orthorhombic Al₇N₂P₃As₂ in Imm2, [001] axis strained uniaxially by +1% / LAK / theoretical Eg^dir: 0.811 eV
tetragonal GePbO₂ in P4mm, external pressure of 3 GPa / PBE0@PBE / theoretical Eg^dir: 3.193 eV
Al2AsSb in R3m, -4.5% uniaxial strain along [0001], other dimensions held / PBEsol / theoretical Eg^dir: 0.513 eV
cubic perovskite SrZrO₃ / GW (G0W0@LDA) / theoretical Eg^dir: 5.480 eV
WMo3Se8 in P-6m2, +1.5% biaxial strain in the (0001) plane, other dimensions held / PBE0@PBE / theoretical Eg^dir: 2.455 eV
trigonal ordered In₀.₁₂₅Ga₀.₈₇₅Se in P3m1, +1.2% shear, axes [1-100] and [0001] / r²SCAN+D3(BJ) / theoretical Eg^dir: 1.255 eV
BaSrPt2O6 in P-6m2 / optB88-vdW / theoretical Eg^dir: 1.906 eV
orthorhombic ordered Mg₀.₇₅Zn₀.₂₅O in Cmmm, [100] axis strained uniaxially by +1.5% / PBE / theoretical Eg^dir: 3.103 eV
ordered Sn₀.₅Ge₀.₅S₀.₂₅Se₀.₇₅, two-dimensional crystal, isotropic in-plane strain of -0.5% / rev-vdW-DF2 / theoretical Eg^dir: 1.018 eV
body-centered tetragonal Li₃BN₂ / SCAN / theoretical Eg^dir: 3.808 eV
rhombohedral ordered Mg₀.₅Zn₀.₅O in R3m, (10-10) plane strained biaxially by +2%, remaining dimensions unchanged / PBE+D3 / theoretical Eg^dir: 1.550 eV [experiment: Mg0.5Zn0.5O (alloy, P63mc): band gap 4.5 eV (film)]
AgO in P21/c, +1.6% biaxial strain in the (001) plane / mBJ (remark: doubtful: the run may have ended in a false, metastable or unconverged electronic or spin state) / theoretical Eg^dir: 0.408 eV
hexagonal SiO₂ in P6₃22 / PBEsol+D3(BJ) / theoretical Eg^dir: 5.910 eV [experiment: SiO2 (P42/mnm): optical gap 8.75 eV (single crystal, 290 K, optical absorption threshold)]
zinc-blende AlP in F-43m, constrained to the GaP lattice / GW (G0W0@PBEsol) / theoretical Eg^dir: 3.997 eV [experiment: unstrained AlP (zincblende, F-43m): smallest direct gap 3.63 eV (4 K, optical)]
theta-Al2O3 in C2/m / HSE06@PBE / theoretical Eg^dir: 6.804 eV [experiment: Al2O3 (corundum, R-3c): band gap 9.1 eV (300 K, normal-incidence specular reflectance)]
β-Ge₃N₄ / PBE0 / theoretical Eg^dir: 4.428 eV
WMoS3Se in Cm, +3% biaxial strain in the (100) plane / PBE+D3(BJ) / theoretical Eg^dir: 1.031 eV
Sr2ZrTiO6 in Pmm2 / HSE06 / theoretical Eg^dir: 4.431 eV
monoclinic ordered InAl₀.₅Ga₀.₅O₃ in Cm / mBJ / theoretical Eg^dir: 4.261 eV
KLaHfTiO6 in F-43m, at 6 GPa / r2SCAN / theoretical Eg^dir: 2.940 eV
cubic double perovskite ScPb₂TaO₆ / HSEsol (remark: doubtful: the step to a band edge, which was taken from another method's bands, may not hold here) / theoretical Eg^dir: 4.011 eV
trigonal ordered Cs₀.₅Li₁.₅S in P-3m1, -1% (0001) biaxial strain / HSE06@PBE / theoretical Eg^dir: 3.829 eV
hexagonal KGaGeO₄ in P6₃ / PBEsol / theoretical Eg^dir: 3.313 eV
rhombohedral CdSiO₃ in R32 / PBE / theoretical Eg^dir: 2.026 eV [experiment: CdSiO3 (P21/c): band gap 5.1 eV (powder, 10 K, synchrotron UV-VUV luminescence excitation edge)]
2H-GaP, (0001) plane strained biaxially by +1.5%, remaining dimensions unchanged / HSE06@PBE / theoretical Eg^dir: 1.789 eV [experiment: GaP (P63mc): band gap 2.19 eV (nanostructure, film, 10 K, photoluminescence excitation)]
monoclinic CuGaW₂O₈ in P2 / PBEsol0 / theoretical Eg^dir: 2.134 eV
AlBiO3 in R-3, +1.2% biaxial strain in the (0001) plane / HSE06@PBE / theoretical Eg^dir: 4.405 eV
orthorhombic GeS in Pnma, -1.5% biaxial strain in the (100) plane / GW (G0W0@PBE) / theoretical Eg^dir: 1.223 eV [experiment: unstrained GeS (Pnma): smallest direct gap 1.7 eV (single crystal, 20 K, photoreflectance)]
Ga5AlP6 in P3m1, -1% biaxial strain in the (0001) plane / GLLB-SC / theoretical Eg^dir: 2.465 eV
Tl3Cu5O4 in C2 / PBEsol / theoretical Eg^dir: 0.880 eV
WSe2, sheet / HSE06@PBE / theoretical Eg^dir: 2.004 eV
HfS2, sheet / HSE03 / theoretical Eg^dir: 2.802 eV